First-principles data

formula & space group & system & experimental value & theory & result \\
\hline
W₂MoCrN₄ & P6̄2m, hexagonal & - & - & BEEF-vdW & magnetic moment per atom 0.12 μB per atom \\
Sr₂HfTiO₆ & P4/mmm, tetragonal & under 10 GPa & - & evGW@r2SCAN & strong-absorption onset (α = 10 μm⁻¹) 6.083 eV; reflectance R at λ = 589 nm 10.90 %; RI at 589 nm 1.986; absorption index k at 589 nm 0.000; RI at 193 nm 2.574; absorption index k at 193 nm 0.328 \\
BaCrO₄ (barium chromate) & I4₁/a, tetragonal & under 10 GPa & BaCrO4 (Pnma) at ambient pressure: volume = 15.38 Å³/atom (diffraction) & DFT (PBEsol) & V/N 13.7 Å^3/atom \\
Pb₅SSe₂Te₂ & R3̄m, rhombohedral & 43% unlike-species pairs, R3̄m ordering & - & GFN1-xTB (tight binding) & V/N 26.9 Å^3/atom \\
Ag₃AsO₄ (silver orthoarsenate) & R3c, rhombohedral & uniaxial ε_[112̄0] = +1%, ε⊥ = 0 & unstrained Ag3AsO4 (P-43n): band gap = 1.55 eV (powder, diffuse reflectance) & GW (G₀W₀@HSE06) & calculated bandgap energy 1.83 eV \\
W₂Mn₄GeSi & P4/mmm, tetragonal & - & - & HSE12 & compression modulus 289 GPa \\
1T-platinum ditelluride & - & - & formation enthalpy = -81 kJ/mol (powder, 298.15 K, calorimetry) & RPA@r2SCAN & E_form -0.41 eV/atom \\
C₆H₁₈SSi₂ & C2/c, monoclinic & under 8 GPa & C6H18SSi2 (C2/c) at ambient pressure: volume = 10.43 Å³/atom (100 K, diffraction) & r2SCAN+rVV10 & V/N 7.1 Å^3/atom \\